Computed values

| Crystal | Symmetry | System | observed | Functional | Remark | Result |
|---|---|---|---|---|---|---|
| YPdCd4 | F-43m | on the lattice of YPdAu4 | - | r²SCAN+SOC | - | theoretical band gap 0.00 eV |
| tetragonal AlSc₂Y₃N₆ | P4/mmm | - | - | PBEsol | - | energy of formation -1.63 eV/atom |
| GeNbSi2C3Sn | Cm | on the lattice of GePbSi2C3Sn | - | PET-MAD-S 1.6 (machine-learned potential) | without LO-TO splitting | top optical phonon 644 cm-1 |
| tetragonal PbOsBe | I4mm | - | - | PBEsol | - | elastic constant C44 71.29 GPa; Poisson's ratio (Hill average) 0.240; longitudinal speed of sound in a polycrystal 4.153 km/s; transverse speed of sound in a polycrystal 2.428 km/s; elastic Debye temperature 320.5 K |
| orthorhombic ZnHgCd₂S₄ | Pmm2 | - | - | OFR2 | - | volume 23.6 Å³/atom |
| rhombohedral Sb₄Te₃ | R3̄m | at 1.5 gigapascals | - | HSE06+D3(BJ) | - | volume 29.0 Å³/atom |
| monoclinic Pb₂Zn₄Se₄TeS | Cm | - | - | HSE06 | - | energy of formation -0.64 eV/atom |
| rhombohedral SnSe | R3̄m | constrained to the GeSe lattice | - | LDA | - | lowest optical phonon at the zone centre (negative if imaginary) 75.97 cm⁻¹ |
| Ti2RhCuAl2 | P-6m2 | - | - | r2SCAN | - | energy of formation -0.56 eV/atom |
| rhombohedral Ca₄N₂ClI | R3̄m | - | - | PET-OMat-S (machine-learned potential) | - | shear modulus (Hill average) 36.55 GPa; Young's modulus (Hill average) 89.23 GPa; elastic constant C11 117.2 GPa; elastic constant C12 32.55 GPa; elastic constant C13 22.10 GPa; elastic constant C33 95.47 GPa |
| NaH2SI | Pmma | - | - | PET-OMat-S (machine-learned potential) | - | volume 25.3 Å³/atom |
| tetragonal MgLa₂O₂ | I4/mmm | - | - | PBEsol | doubtful | resistivity times mean free path, ρλ (along c) 32.85 10⁻¹⁶ Ω m² |
| tetragonal BiZn₂Sr₂SbF₂ | P4mm | - | - | HSE06 | - | energy of formation -1.85 eV/atom |
| TaNbMo2C3 | R3m | - | - | r²SCAN+SOC | - | volume 11.8 Å³/atom |
| trigonal Al₂Co₂Ge | P3̄m1 | - | - | TPSS | - | density of states within about 0.2 eV of the Fermi level 0.626 states/eV per atom |
| CuInPd | P21/m | - | - | HSE06 | - | theoretical band gap 0.00 eV |
| beta-Be₃N₂ | - | biaxial ε∥ = +1.2%, (0001) plane | unstrained Be3N2 (Ia-3): volume 6.75 Å³/atom (diffraction) | r2SCAN | - | volume 6.9 Å³/atom |
| monoclinic Ba₄PI₅ | C2/m | - | - | PBEsol | - | shear modulus (Hill average) 7.02 GPa; Young's modulus (Hill average) 17.91 GPa; Poisson's ratio (Hill average) 0.276; longitudinal speed of sound in a polycrystal 2.274 km/s; transverse speed of sound in a polycrystal 1.265 km/s; elastic Debye temperature 117.1 K |
| orthorhombic InPt₂Al | Cmcm | - | - | PBEsol | - | bulk modulus 139 GPa |
| tetragonal Ir₃Ti₂Ca | P4/mmm | - | - | SevenNet-0 (machine-learned potential) | - | volume 16.9 Å³/atom |
| PdAu7 | Fm-3m | - | - | EAM (force field) | without LO-TO splitting | top optical phonon 140 cm-1 |
| GaVO4 | Cmcm | - | - | N12 | - | hole mass (harmonic mean over directions) 1.901 m_e |
| hexagonal GaCuBa | P6̄m2 | - | - | HSE06 | - | lowest optical phonon at the zone centre (negative if imaginary) 89.75 cm⁻¹ |
| KAuF6 | R-3 | - | - | LDA | doubtful: it includes the strain energy of another functional's geometry | energy of formation -1.68 eV/atom |